Q: What does SevenNet-l3i5+D3(BJ) (machine-learned potential) give for MgCdZnO3 in R3m?
A: The modulus of rigidity (Hill average) is 28.03 GPa, the Hill-averaged Young's modulus is 77.82 GPa, the elastic stiffness constant C$_{11}$ is 154.2 GPa, the elastic stiffness constant C$_{12}$ is 92.97 GPa, the elastic stiffness constant C$_{13}$ is 92.17 GPa and the elastic stiffness constant C$_{33}$ is 182.1 GPa.

Q: What does PBE0 give for ZrSi$_{5}$N$_{8}$ in No. 216?
A: The modulus of rigidity (Hill average) is 146.2 GPa, the Hill-averaged Young's modulus is 375.4 GPa, the highest zone-center phonon frequency of the computed cell is 1096 cm⁻¹, the Si$_{3}$N$_{4}$–Zr$_{3}$N$_{4}$ mixing energy (Fd$\bar{3}$m endmembers as reference) is 196.2 meV atom⁻¹, the Hill-averaged Poisson ratio is 0.284 and the longitudinal sound speed in the polycrystalline material is 10.40 km s⁻¹.

Q: What does PET-MAD-S 1.6 (machine-learned potential) give for In3GaTeSeS2 in Pm?
A: The modulus of rigidity (Hill average) is 16.34 GPa, the Hill-averaged Young's modulus is 40.02 GPa, the highest zone-center phonon frequency of the computed cell is 329.6 cm⁻¹, the In$_{3}$GaTeS$_{3}$–In$_{3}$GaTeSe$_{3}$ mixing energy (Pm endmembers as reference) is -4.162 meV atom⁻¹, the Hill-averaged Poisson ratio is 0.225 and the longitudinal sound speed in the polycrystalline material is 2.945 km s⁻¹.

Experimentally, CuInSe2 (I-42d) has a shear modulus of 21.81 GPa (polycrystal, 295 K, from pulse-echo speeds of sound) and a Young's modulus of 68.8 GPa (chalcopyrite, ultrasound).
Q: What does DFT-PBEsol give for chalcopyrite copper indium diselenide in No. 122?
A: The modulus of rigidity (Hill average) is 22.49 GPa, the Hill-averaged Young's modulus is 60.28 GPa, the elastic stiffness constant C$_{11}$ is 80.50 GPa, the elastic stiffness constant C$_{12}$ is 54.00 GPa, the elastic stiffness constant C$_{13}$ is 54.15 GPa and the elastic stiffness constant C$_{33}$ is 81.35 GPa.

Task: estimate the MACE-MPA-0 (machine-learned potential) result for K$_{2}$H$_{2}$Te in No. 15.
Answer: modulus of rigidity (Hill average) 3.62 GPa, Hill-averaged Young's modulus 9.95 GPa, Hill-averaged Poisson ratio 0.376, longitudinal sound speed in the polycrystalline material 2.718 km s⁻¹, v$_{t}$ (polycrystal) 1.214 km s⁻¹ and Debye temperature from elastic constants 134.1 K

Q: What does DFT-PBEsol give for Cd4S3Te in P-4m2?
A: The modulus of rigidity (Hill average) is 16.05 GPa, the Hill-averaged Young's modulus is 43.90 GPa, the elastic stiffness constant C$_{11}$ is 84.82 GPa, the elastic stiffness constant C$_{12}$ is 34.51 GPa and the elastic stiffness constant C$_{13}$ is 48.66 GPa.

Q: What does PET-OMat-S (machine-learned potential) give for AgCu7 in Fm-3m?
A: The modulus of rigidity (Hill average) is 41.71 GPa, the Hill-averaged Young's modulus is 113.3 GPa, the elastic stiffness constant C$_{11}$ is 161.4 GPa, the elastic stiffness constant C$_{12}$ is 119.2 GPa, the elastic stiffness constant C$_{44}$ is 65.64 GPa and the Hill-averaged Poisson ratio is 0.358.

Task: estimate the PET-MAD-S 1.6 (machine-learned potential) result for RaLi$_{2}$GeSe$_{4}$ in No. 121.
Answer: modulus of rigidity (Hill average) 15.47 GPa, Hill-averaged Young's modulus 41.11 GPa, elastic stiffness constant C$_{11}$ 57.62 GPa, elastic stiffness constant C$_{12}$ 30.11 GPa, elastic stiffness constant C$_{13}$ 32.52 GPa and elastic stiffness constant C$_{33}$ 53.55 GPa

Task: estimate the PET-OMAD-S (machine-learned potential) result for WMo$_{3}$Nb$_{6}$ in No. 38.
Answer: modulus of rigidity (Hill average) 54.61 GPa, Hill-averaged Young's modulus 149.5 GPa, highest zone-center phonon frequency of the computed cell 229.7 cm⁻¹, Nb$_{3}$Mo$_{2}$–Nb$_{3}$W$_{2}$ mixing energy (I4/mmm endmembers as reference) -0.047 meV atom⁻¹, Hill-averaged Poisson ratio 0.369 and longitudinal sound speed in the polycrystalline material 5.054 km s⁻¹

Task: estimate the PET-OMat-S (machine-learned potential) result for Ag$_{2}$PdY$_{3}$ in No. 123.
Answer: modulus of rigidity (Hill average) 20.13 GPa, Hill-averaged Young's modulus 55.02 GPa, elastic stiffness constant C$_{11}$ 82.87 GPa, elastic stiffness constant C$_{12}$ 58.00 GPa, elastic stiffness constant C$_{13}$ 62.83 GPa and elastic stiffness constant C$_{33}$ 87.04 GPa

Q: What does MACE-MPA-0 (machine-learned potential) give for AuCaO$_{2}$ in No. 12?
A: The modulus of rigidity (Hill average) is 30.74 GPa, the Hill-averaged Young's modulus is 81.29 GPa, the Hill-averaged Poisson ratio is 0.322, the longitudinal sound speed in the polycrystalline material is 3.906 km s⁻¹, the v$_{t}$ (polycrystal) is 2.001 km s⁻¹ and the Debye temperature from elastic constants is 273.4 K.

Task: estimate the DFT-PBEsol result for monoclinic BaSrLa2Se6 in Cm, #8.
Answer: modulus of rigidity (Hill average) 10.63 GPa, Hill-averaged Young's modulus 28.64 GPa, Hill-averaged Poisson ratio 0.347, longitudinal sound speed in the polycrystalline material 3.135 km s⁻¹ and v$_{t}$ (polycrystal) 1.516 km s⁻¹

Task: estimate the PET-OMat-S (machine-learned potential) result for Ga$_{5}$AgZr in No. 123.
Answer: modulus of rigidity (Hill average) 19.71 GPa, Hill-averaged Young's modulus 54.43 GPa, elastic stiffness constant C$_{11}$ 108.9 GPa, elastic stiffness constant C$_{12}$ 42.77 GPa, elastic stiffness constant C$_{13}$ 70.79 GPa and elastic stiffness constant C$_{33}$ 105.8 GPa

Task: estimate the DFT-PBEsol result for SnZrTe$_{4}$ in No. 82.
Answer: modulus of rigidity (Hill average) 4.27 GPa, Hill-averaged Young's modulus 11.66 GPa, elastic stiffness constant C$_{11}$ 17.76 GPa, elastic stiffness constant C$_{12}$ 11.15 GPa, elastic stiffness constant C$_{13}$ 13.21 GPa and elastic stiffness constant C$_{33}$ 22.05 GPa

Q: What does MACE-MPA-0 (machine-learned potential) give for SrIrRhS6 in P312?
A: The modulus of rigidity (Hill average) is 12.70 GPa, the Hill-averaged Young's modulus is 35.10 GPa, the elastic stiffness constant C$_{11}$ is 106.2 GPa, the elastic stiffness constant C$_{12}$ is 82.35 GPa, the elastic stiffness constant C$_{13}$ is 43.36 GPa and the elastic stiffness constant C$_{33}$ is 35.19 GPa.

Q: What does PET-OMat-S (machine-learned potential) give for Ni$_{2}$TaB$_{4}$ in No. 71?
A: The modulus of rigidity (Hill average) is 140.4 GPa, the Hill-averaged Young's modulus is 358.1 GPa, the Hill-averaged Poisson ratio is 0.276, the longitudinal sound speed in the polycrystalline material is 6.981 km s⁻¹, the v$_{t}$ (polycrystal) is 3.885 km s⁻¹ and the Debye temperature from elastic constants is 625.9 K.

Q: What does DFT-PBEsol give for GaAg$_{2}$NaCl$_{6}$ in No. 146?
A: The modulus of rigidity (Hill average) is 8.79 GPa, the Hill-averaged Young's modulus is 24.30 GPa, the elastic stiffness constant C$_{11}$ is 54.02 GPa, the elastic stiffness constant C$_{12}$ is 35.81 GPa and the elastic stiffness constant C$_{13}$ is 24.55 GPa.

Q: What does MACE-MPA-0 (machine-learned potential) give for InCu$_{2}$Mg$_{3}$ in No. 123?
A: The modulus of rigidity (Hill average) is 23.20 GPa, the Hill-averaged Young's modulus is 60.14 GPa, the elastic stiffness constant C$_{11}$ is 77.00 GPa, the elastic stiffness constant C$_{12}$ is 38.72 GPa, the elastic stiffness constant C$_{13}$ is 38.90 GPa and the elastic stiffness constant C$_{33}$ is 58.87 GPa.

Task: estimate the EAM (force field) result for Co10TiAl in Imm2.
Answer: modulus of rigidity (Hill average) 53.86 GPa, Hill-averaged Young's modulus 145.6 GPa, highest zone-center phonon frequency of the computed cell 348.2 cm⁻¹, Co$_{5}$Al–Co$_{5}$Ti mixing energy (P$\bar{6}$2m endmembers as reference) -1.527 meV atom⁻¹, Hill-averaged Poisson ratio 0.351 and longitudinal sound speed in the polycrystalline material 5.535 km s⁻¹

Q: What does SevenNet-l3i5 (machine-learned potential) give for Sn$_{2}$Cr in No. 180 (remark: not the ground state)?
A: The modulus of rigidity (Hill average) is 15.65 GPa, the Hill-averaged Young's modulus is 42.68 GPa, the elastic stiffness constant C$_{11}$ is 71.06 GPa, the elastic stiffness constant C$_{12}$ is 41.78 GPa, the elastic stiffness constant C$_{13}$ is 35.05 GPa and the elastic stiffness constant C$_{33}$ is 108.0 GPa.

Task: estimate the MACE-MPA-0 (machine-learned potential) result for AgNaTe in No. 67 (remark: doubtful: it relaxed to a cell whose proportions differ from the given one's by over 8%).
Answer: modulus of rigidity (Hill average) 5.11 GPa, Hill-averaged Young's modulus 13.78 GPa, Hill-averaged Poisson ratio 0.348, longitudinal sound speed in the polycrystalline material 2.283 km s⁻¹, v$_{t}$ (polycrystal) 1.101 km s⁻¹ and Debye temperature from elastic constants 113.8 K

Task: estimate the PET-OMat-S (machine-learned potential) result for Ti4Ni3Cu in Pmmm.
Answer: modulus of rigidity (Hill average) 28.66 GPa, Hill-averaged Young's modulus 80.78 GPa, Hill-averaged Poisson ratio 0.409, longitudinal sound speed in the polycrystalline material 5.357 km s⁻¹, v$_{t}$ (polycrystal) 2.102 km s⁻¹ and Debye temperature from elastic constants 295.7 K

Q: What does PET-OMat-S+D3(BJ) (machine-learned potential) give for Sb3AlSe2S2Te2 in Cm?
A: The modulus of rigidity (Hill average) is 17.77 GPa, the Hill-averaged Young's modulus is 43.86 GPa and the Hill-averaged Poisson ratio is 0.234.

Task: estimate the PET-OMat-S (machine-learned potential) result for Al$_{5}$PBi$_{2}$Sb$_{2}$ in No. 44.
Answer: modulus of rigidity (Hill average) 27.78 GPa, Hill-averaged Young's modulus 70.01 GPa, Hill-averaged Poisson ratio 0.260, longitudinal sound speed in the polycrystalline material 4.272 km s⁻¹, v$_{t}$ (polycrystal) 2.432 km s⁻¹ and Debye temperature from elastic constants 261.2 K